First-principles data

lanthanum copper antimonide LaCuSb₂ (P4/nmm, tetragonal) by BLYP -> calculated band gap 0.00 eV; vs lab value: band gap = 0 eV (a metal, no gap)